- ZnNiTi2 (P4/mmm, no. 123): DFT (PBE) density of states within about 0.2 eV of the Fermi energy 1.303 states/eV per atom, average v_F 1.934 10⁵ m/s
- spinel Ga2CdO4 (Fd-3m, no. 227), (001) plane strained biaxially by +1%: PBE+D3(BJ) theoretical E_g (direct) 1.824 eV; vs measured: unstrained Ga2CdO4 (Fd-3m): band gap 3.5 eV (powder, diffuse reflectance)
- VYO3 (Imma, no. 74), uniaxial [010] strain of +1%: DFT (PBE) net spin moment 0.4 μB/atom
- FeMnBi2O6 (R3, no. 146): SCAN net spin moment 0.8 μB/atom
- Ge2SbGaTe5 (P3m1, no. 156), (0001) plane strained biaxially by -0.5%: DFT (LDA) density of states within about 0.2 eV of the Fermi energy 0.283 states/eV per atom
- Ge3Si (P-4m2), +0.75% uniaxial strain along [100]: DFT (PBE) cell volume per atom 23 Å^3/atom
- LaSb2 (Cmce, no. 64), (001) plane strained biaxially by -1.2%: DFT (PBE) (remark: doubtful) density of states within about 0.4 eV of the Fermi energy 0.352 states/eV per atom
- NbBiLi2O6 (Amm2, no. 38), +3% axial strain along [010] at fixed cross-section: DFT (PBE) directional harmonic mean hole mass ⟨1/m_h*⟩⁻¹ 3.041 m0, E(ε) − E(0) 2.438 meV atom⁻¹, σ (uniaxial, tension positive) 1.899 GPa